Simulation summary

formula, symmetry, system, lab value, theory, remark, result
orthorhombic Si2C3, Imma, constrained to the Ge2C3 lattice, -, HSE06+D3(BJ), -, density of states within about 0.2 eV of the Fermi level 0.196 states/eV per atom
As2SSe2, C2/m, -, As2SSe2 (amorphous): refractive index 2.7 (at 1550 nm), HSE06+D3(BJ), -, reflectance at 589 nm 44.03 %; refractive index at 589 nm 4.613; extinction coefficient at 589 nm 1.208; refractive index at 193 nm 1.296; extinction coefficient at 193 nm 2.104
tetragonal Ag2Cu2O3, I41/amd, -, -, PBEsol+DMFT, -, largest lasting moment of a d shell in the paramagnet 0.827 μB; largest instantaneous moment of a d shell 0.938 μB
tetragonal Ti2CoCu, P4/mmm, -, -, optB88-vdW, -, formation energy -0.24 eV per atom
B2 TiRu, Pm-3m, -, -, vdW-DF3-opt2, -, density of states within about 0.2 eV of the Fermi level 0.262 states/eV per atom; mean Fermi velocity 7.200 10⁵ m/s
L12 PtNi3, Pm-3m, spins alternating (111) planes, -, PBEsol, -, calculated band gap 0.00 eV
Cd4SnSiO8, P2/m, -, -, MACE-MPA-0 (machine-learned potential), -, volume 12.3 Å³ per atom
Heusler NbCo2Al, Fm-3m, -, saturation moment per atom 0.338 μB (L2_1), SOGGA, -, magnetic moment 0.50 μB per atom
tetragonal Sn3CoNi12, P4/mmm, -, -, r2SCAN, -, density of states within about 0.4 eV of the Fermi level 0.796 states/eV per atom; spin polarisation near the Fermi level -42.26 %; largest spin moment on one atom 2.161 μB
tetragonal Ca2Sr2SiGe, P-4m2, -, -, PBEsol, -, elastic constant C33 74.65 GPa; elastic constant C44 14.68 GPa; Poisson's ratio (Hill average) 0.256; longitudinal speed of sound in a polycrystal 4.494 km/s; transverse speed of sound in a polycrystal 2.576 km/s; elastic Debye temperature 265.6 K
tetragonal ScPdLiAl, I-4m2, -, -, HSE06, -, volume 16.0 Å³ per atom
trigonal Sr3Pb3N2Bi2, P-3m1, under an applied pressure of 1 GPa, -, r2SCAN, -, volume 27.5 Å³ per atom
rock-salt ZnS, Fm-3m, -, "ZnS (sphalerite, F-43m): longitudinal speed of sound 5.31 km/s (mean value for mineral), transverse speed of sound 2.56 km/s; ZnS (zincblende, F-43m): Debye temperature 315 K", r2SCAN, -, longitudinal speed of sound in a polycrystal 5.850 km/s; transverse speed of sound in a polycrystal 3.296 km/s; elastic Debye temperature 431.4 K
trigonal MnPdPtO6, P-31c, -, -, revPBE0, doubtful: it includes the strain energy of another functional's geometry, energy relative to the P312 order 0.316 meV/atom
orthorhombic VFe2Pd6, Fmmm, -3% uniaxial deformation along [001], -, r2SCAN, doubtful, "density of states within about 0.2 eV of the Fermi level 0.674 states/eV per atom; spin polarisation near the Fermi level -52.05 %; largest spin moment on one atom 3.343 μB; energy relative to the unstrained cell 4.476 meV/atom; uniaxial stress, positive in tension -2.972 GPa"
monoclinic BaSbO3, C2/m, "+2.25% strain along [001], no Poisson relaxation", "unstrained BaSbO3 (breathing-distorted cubic perovskite, Fm-3m): smallest direct gap 2.54 eV (powder, 300 K, diffuse reflectance spectroscopy)", HSE06, "doubtful: the k-points may have missed a band edge, or a crossing of bands", calculated band gap 1.57 eV
FeNi2Au, R-3m, -0.75% biaxial strain in the (0001) plane, -, EAM (force field), -, "energy relative to the unstrained cell 1.010 meV/atom; mean in-plane stress, positive in tension -1.696 GPa"
LaLu5IrSe2, Amm2, -, -, HSE06, -, density of states within about 0.2 eV of the Fermi level 0.487 states/eV per atom
trigonal Sr3Mg2Ag2Bi4, P-3m1, (0001) plane strained biaxially by -1.2%, -, vdW-DF2, -, volume 33.7 Å³ per atom
RhSn2, I4/mcm, +1% biaxial strain in the (110) plane, unstrained RhSn2 (I4/mcm): volume 19.25 Å³/atom (diffraction), r2SCAN, -, volume 20.0 Å³ per atom
Zr3CoBi, P21/m, -, -, SG4, -, density of states within about 0.2 eV of the Fermi level 0.834 states/eV per atom
Ta2Nb2MoP5, P-6m2, -, -, r2SCAN, -, lattice constant a 3.308 Å; lattice constant c 32.88 Å; density 8.510 g/cm³; mean distance to the nearest neighbour 2.513 Å; shortest distance from Ta to its first shell of neighbours 2.526 Å; longest distance from Ta to its first shell of neighbours 2.534 Å
tetragonal TaMnPt6, P4/mmm, -, -, PBEsol+DMFT, -, calculated band gap 0.00 eV
CeSeF, P4/nmm, -, -, PBEsol, -, formation energy -2.77 eV per atom